Rb2O (R-3m), (11-20) surface, 6.3 Å film; MGGAC (remark: doubtful: the cells may differ in a second way, such as a distortion that only some of them made, so their differences needn't come from the stated change); electron affinity χ 1.1 eV
MnPd2O6 (P-31m), sheet, 1 layer; r2SCAN+rVV10; reciprocal of the direction-averaged inverse hole effective mass 5.471 m0; largest atomic spin magnetic moment 2.683 μB
ZrTeS4, neutral zirconium antisite on the tellurium site in a sheet, calculated in a cell of 36 atoms; HISS; ionization energy 6.8 eV
Sc5Pd4Al, (101) film, about 10 Å thick ({510} on the underlying cubic axes); GGA-PBEsol; electronic density of states near the Fermi level (within about 0.2 eV) 0.810 states/eV per atom
CoAgK2H6 (P-3m1), neutral hydrogen-site vacancy, calculated in a cell of 30 atoms; GGA-PBEsol; average outward movement of the atoms coordinating the defect site 0.017 Å; largest displacement of a host atom 0.212 Å
Ti7TaSi7Ge (Pm), neutral silicon-site vacancy (site 3 of 7), calculated in a cell of 32 atoms; optB88-vdW; electronic density of states near the Fermi level (within about 0.4 eV) 0.648 states/eV per atom
Ga2AuAg3Ti2 (P4mm); MACE-MPA-0 (machine-learned potential); mean atomic volume 17 A^3/atom
TiSb (P2_13); HSE06 hybrid DFT; formation energy per atom -0.6 eV per atom; vs observed: TiSb (P63/mmc): formation enthalpy -127 kJ/mol (give or take 0.025, at 298 K, by direct synthesis calorimetry)
ZnCd4Se2Te3 (Imm2), neutral cadmium-site vacancy (site 4 of 4), calculated in a cell of 30 atoms; GGA-PBEsol (remark: doubtful: the moment doesn't fit the electron count, so bands are partly filled on this k-mesh); net magnetic moment of the simulation cell (spin only) 0.736 μB; largest atomic spin magnetic moment 0.128 μB
Pd3Au7 (C2/m), Pt substituting for Au (site 3 of 4), 2.86% Pt; HSE06 hybrid DFT; electronic density of states near the Fermi level (within about 0.4 eV) 0.253 states/eV per atom
TlCdSbCl6 (P312), (11-20) surface, 10.2 Å film; HSE06 hybrid DFT; ionization energy 7.5 eV
Pt3V2(110) surface (I4/mmm), 3.8 Å thin film; r2SCAN+SOC (remark: doubtful); electronic density of states near the Fermi level (within about 0.2 eV) 1.213 states/eV per atom